## aluminum orthoniobate [F4̄3m, #216]
r²SCAN results
average electron effective mass: 2.38 mₑ

## KNa2YCl6 [R3]
r²SCAN results
static relative permittivity: 5.6

## Zn₆ZrLu [P6̄m2, #187]
AM05 results
density of states within about 0.2 eV of the Fermi energy: 0.398 states/eV per atom

## ordered K₀.₂Na₀.₈Cl [R3̄m, #166]
HSE results
remark: without LO-TO splitting
highest Γ-point phonon frequency: 237 cm⁻¹

## Nb5W3 [R32]
r²SCAN results
remark: doubtful
ΔH_mix from the Pm3̄n end members W and Nb: 52.77 meV atom⁻¹

## Rb2NaCaF6 [Fm-3m], at 3 GPa
HSE results
remark: doubtful: a missing or small moment may come from starting with too little spin, or none
calculated band-gap energy: 0.00 eV

## α-ThSi2-type LaGe2 [I41/amd]
GGA-PBEsol results
density of states within about 0.2 eV of the Fermi energy: 0.390 states/eV per atom
direction-averaged ω_p: 4.432 eV
ab-plane unscreened plasma frequency: 4.095 eV
c-axis Drude plasma frequency: 5.038 eV
direction-averaged ρλ: 17.07 10⁻¹⁶ Ω m²
basal-plane ρλ: 18.85 10⁻¹⁶ Ω m²

## AlCs₂Cl₅ [P4/mmm, #123]
PET-MAD-S 1.6 (machine-learned potential) results
lowest optical phonon frequency at Γ (imaginary shown as negative): -103.0 cm⁻¹

## Si2CGe [P3m1]
GFN1-xTB (tight binding) results
average volume per atom: 16.6 Å3/atom

## L10 IrV [P4/mmm, #123]
r²SCAN-L results
density of states within about 0.2 eV of the Fermi energy: 1.117 states/eV per atom
Fermi-surface average of v_F: 4.289 10⁵ m/s

## ordered KMg₀.₅Zn₀.₅F₃ [Fm3̄m, #225]
GGA-PBEsol results
G_VRH: 40.85 GPa
VRH Young's modulus: 104.1 GPa
frequency of the highest optical mode at Γ in the computed cell: 517.2 cm⁻¹
KZnF₃–KMgF₃ mixing energy (Pm3̄m endmembers as reference): 1.546 meV atom⁻¹
Hill-averaged Poisson ratio: 0.274
polycrystalline longitudinal sound velocity: 6.031 km/s

## InBiSrBaS₅ [Cmc2₁, #36]
rev-vdW-DF2 results
remark: doubtful: it includes the strain energy of another functional's geometry
Ba₂BiInS₅–Sr₂BiInS₅ mixing energy (Cmc21 endmembers as reference): 1.097 meV atom⁻¹

## La2Ni3Si [P-6m2]
r²SCAN results
c-axis resistivity–mean free path product: 36.02 10⁻¹⁶ Ω m²

## chalcopyrite magnesium germanium diphosphide
GGA-PBEsol results
bulk modulus: 69 GPa

## β-zinc molybdenum oxide
PET-OMAD-S (machine-learned potential) results
average volume per atom: 10.8 Å3/atom
experiment: ZnMoO4 (P-1): volume 14.27 Å³/atom (diffraction)

## Pd₁₀TaHf [C2/m, #12]
GGA-PBEsol results
average volume per atom: 15.0 Å3/atom